Within r2SCAN, Li2PtC2 in P-3m1 (+0.5% uniaxial strain along [11-20]) (remark: doubtful) is found to have a lattice constant a of 3.830 Å.

BiReO₄ in Cmcm was studied in LDA, where its lattice constant a equals 3.831 Å, its lattice constant b equals 14.96 Å, its lattice constant c equals 5.468 Å, its density equals 9.731 g/cm³, its mean distance to the nearest neighbour equals 1.987 Å and its shortest distance from Re to its first shell of neighbours equals 1.859 Å. In the lab, it shows a = 3.839, b = 14.914, c = 5.534 Å (diffraction, on the paper's own axes).

Zn₃CoCsF₉ in P6̄c2 was studied in PBE+U, where its lattice constant a equals 7.528 Å and its lattice constant c equals 11.13 Å.

Within LDA, GeSi2N4 in Pm (+1% uniaxial strain along [010]) is found to have a lattice constant a of 7.714 Å, a lattice constant b of 2.986 Å, a lattice constant c of 7.724 Å, a density of 3.973 g/cm³, a mean distance to the nearest neighbour of 1.750 Å and a shortest distance from Si to its first shell of neighbours of 1.716 Å.

NbMoN2 in Imm2 (+1.5% biaxial strain in the (001) plane) was studied in r2SCAN, where its lattice constant a equals 2.959 Å, its lattice constant b equals 11.59 Å, its lattice constant c equals 4.990 Å, its density equals 8.421 g/cm³, its mean distance to the nearest neighbour equals 2.208 Å and its shortest distance from Mo to its first shell of neighbours equals 2.206 Å.

Within PBE, W₂ZnMgO₈ in P2 ((001) in-plane biaxial strain of +2%) is found to have a lattice constant a of 4.833 Å, a lattice constant b of 5.896 Å, a lattice constant c of 4.913 Å, a density of 6.943 g/cm³, a mean distance to the nearest neighbour of 1.892 Å and a shortest distance from Mg to its first shell of neighbours of 2.071 Å.

Within PBE+D3(BJ), ZnSnO₂ in P4mm (external pressure of 1 GPa) is found to have a lattice constant a of 3.860 Å, a lattice constant c of 4.296 Å, a density of 5.604 g/cm³, a mean distance to the nearest neighbour of 2.066 Å, a shortest distance from Sn to its first shell of neighbours of 2.222 Å and a longest distance from Sn to its first shell of neighbours of 2.222 Å.

MoW₃ in Cmmm was studied in PBEsol, where its lattice constant a equals 3.145 Å, its lattice constant b equals 4.454 Å, its lattice constant c equals 8.927 Å, its density equals 17.20 g/cm³ and its mean distance to the nearest neighbour equals 2.725 Å.